Computed values

r2SCAN+D4 predicts that GaAl3As4 in Pmm2 has an ε_∞ (isotropic average) of 8.858 and a long-wavelength refractive index n_∞ averaged over polarisation directions of 2.976. In the lab, Al0.75Ga0.25As (alloy, F-43m) shows a refractive index of 3.08 (film, at 1310 nm, m-line grating coupling).

PBEsol predicts that TaNi2As2 in P-3m1, no. 164 (at the lattice parameters of HfNi2As2) has a (ρλ)_c of 11.00 10⁻¹⁶ Ω m².

vdW-DF3-opt2 predicts that ZrNbV4 in F-43m, no. 216 (at the lattice parameters of TaNbV4) has a DOS near E_F (about ±0.2 eV) of 1.566 states/eV per atom.

r2SCAN gives zinc-blende InP (biaxial ε_∥ = -1.5%, (110) plane) a minimum optical phonon frequency ω_min at the Γ point (imaginary modes negative) of 300.9 1/cm, a lattice thermal conductivity at 300 K, averaged over x, y and z of 74.01 W/(m·K) and an isotopically pure lattice thermal conductivity κ_pure at 300 K, averaged over x, y and z of 74.82 W/(m·K). Experiment gives unstrained InP (cubic, F-43m) a thermal conductivity of 68 W/(m K) (300 K).

r2SCAN gives CaAg2Ge2 in I4/mmm, no. 139 (-1% [110] uniaxial strain) (remark: without LO-TO splitting) a top zone-centre optical mode of 258 1/cm.

PET-OMAD-S (machine-learned potential) predicts that Ga2Al3P4As in Imm2, no. 44 has a minimum optical phonon frequency ω_min at the Γ point (imaginary modes negative) of 71.75 1/cm.

v2-sregTM predicts that Sr2LaTaO6 in C2/m, no. 12 has a conduction-band effective mass of 0.76 m0.

r2SCAN predicts that Cd2HgZn2S5 in R3m, no. 160 has a unit-cell parameter a of 4.005 angstrom, a c-axis lattice parameter of 49.87 angstrom, a ρ of 5.152 g/cm3 and a mean nearest-neighbor separation of 2.418 angstrom.

r2SCAN predicts that ordered ZnS0.5Se0.5 in P-4m2, no. 115 (biaxial ε_∥ = +0.8%, (001) plane) (remark: without LO-TO splitting) has a top zone-centre optical mode of 314 1/cm.

r2SCAN gives hexagonal InFeO3 (pressurized to 3 GPa) (remark: not the ground state) a V/N of 11.7 Å^3/atom. When InFeO3 (P63/mmc) at ambient pressure is measured, the volume is 11.67 Å³/atom (296 K, diffraction).

SevenNet-l3i5 (machine-learned potential) gives BaInZn2Ge in Imm2 an isotropic shear modulus μ (Hill approximation) of 10.25 GPa, a Hill-averaged Young's modulus of 28.24 GPa, a ν_H of 0.377, a polycrystalline P-wave velocity of 2.887 km s⁻¹, a transverse wave speed c_T in a polycrystalline solid of 1.283 km s⁻¹ and a Debye characteristic temperature from elastic data of 148.8 K.

GFN1-xTB (tight binding) gives Pb4SSe2Te in P4/mmm, no. 123 (biaxial ε_∥ = +1%, (001) plane) a minimum optical phonon frequency ω_min at the Γ point (imaginary modes negative) of -162.4 1/cm.